- β-Y2NCl3 (C2/m, No. 12): r2SCAN non-SOC r2SCAN band gap 2.37 eV
- yttrium oxyfluoride (Pbca, No. 61): r2SCAN non-SOC r2SCAN band gap 5.48 eV; vs expt.: YOF (R-3m): band gap = 7.2 eV (powder)
- Ga1 O3 P1 S1 (P1, No. 1): r2SCAN non-SOC r2SCAN band gap 4.27 eV
- phosphoric acid (P21/c, No. 14): r2SCAN non-SOC r2SCAN band gap 6.76 eV
- Y4Hf3O12 (P-1): r2SCAN non-SOC r2SCAN band gap 5.05 eV
- Ca2TiO4 (I4/mmm): r2SCAN non-SOC r2SCAN band gap 2.35 eV
- C20H16Cl2N2O4Zn2 (P-1, No. 2): r2SCAN non-SOC r2SCAN band gap 3.66 eV
- sodium strontium aluminum arsenide (NaSr2AlAs3) (C2/m, No. 12): r2SCAN non-SOC r2SCAN band gap 0.27 eV
- CaS2O3·6H2O (P-1): r2SCAN non-SOC r2SCAN band gap 4.85 eV
- bismuth indium tantalum oxide (BiInTa2O8) (P-1, No. 2): r2SCAN non-SOC r2SCAN band gap 3.61 eV
- O6 Sr1 Te1 Ti1 (P-31c, No. 163): r2SCAN non-SOC r2SCAN band gap 3.15 eV
- CALYO (I4mm, No. 107): r2SCAN non-SOC r2SCAN band gap 4.09 eV
- Ge2 O6 Rb2 Zn1 (C2221, No. 20): r2SCAN non-SOC r2SCAN band gap 3.62 eV
- francium palladium hydride (Fr3PdH5) (P4/mbm, No. 127): r2SCAN non-SOC r2SCAN band gap 2.28 eV
- Br8 Pa2 Se1 (C2/m, No. 12): r2SCAN non-SOC r2SCAN band gap 1.34 eV
- Li1 Na1 O6 P2 (C2/c, No. 15): r2SCAN non-SOC r2SCAN band gap 6.44 eV
- Bi2 Cl1 S4 Y1 (C2/m, No. 12): r2SCAN non-SOC r2SCAN band gap 2.03 eV
- cesium potassium copper phosphide (Cs3K2CuP2) (R-3m, No. 166): r2SCAN non-SOC r2SCAN band gap 1.56 eV
- cesium silver thorium selenide (Cs2Ag2ThSe4) (C2/m, No. 12): r2SCAN non-SOC r2SCAN band gap 1.56 eV
- Ca4 Ge1 Se5 (I4, No. 79): r2SCAN non-SOC r2SCAN band gap 2.41 eV
- potassium yttrium tantalum oxide (K3YTa2O8) (P-3m1, No. 164): r2SCAN non-SOC r2SCAN band gap 4.96 eV
- titanium technetium rhodium germanide (TiTcRhGe) (F-43m, No. 216): r2SCAN non-SOC r2SCAN band gap 0.16 eV
- Li2Sn(OH)6·2H2O (P21/c, No. 14): r2SCAN non-SOC r2SCAN band gap 5.08 eV
- C11H11NO2 (P21, No. 4): r2SCAN non-SOC r2SCAN band gap 3.97 eV
- As1 Ba1 Cd1 P1 Sr1 (Cmc21, No. 36): r2SCAN non-SOC r2SCAN band gap 1.10 eV
- C17H12BrF5N2 (P1): r2SCAN non-SOC r2SCAN band gap 3.69 eV
- half-Heusler ScAuSn (F-43m): r2SCAN non-SOC r2SCAN band gap 0.23 eV
- H1 I2 Tl2 (C2/m, No. 12): r2SCAN non-SOC r2SCAN band gap 2.27 eV
- rhenium aluminum silicide (ReAlSi) (P4/nmm, No. 129): r2SCAN non-SOC r2SCAN band gap 0.57 eV
- cesium copper selenide (CsCuSe4) (P212121, No. 19): r2SCAN non-SOC r2SCAN band gap 1.32 eV
- francium potassium sulfide (FrK3S2) (Pmc21, No. 26): r2SCAN non-SOC r2SCAN band gap 2.67 eV
- SrLaGaO4 (I4mm): r2SCAN non-SOC r2SCAN band gap 3.75 eV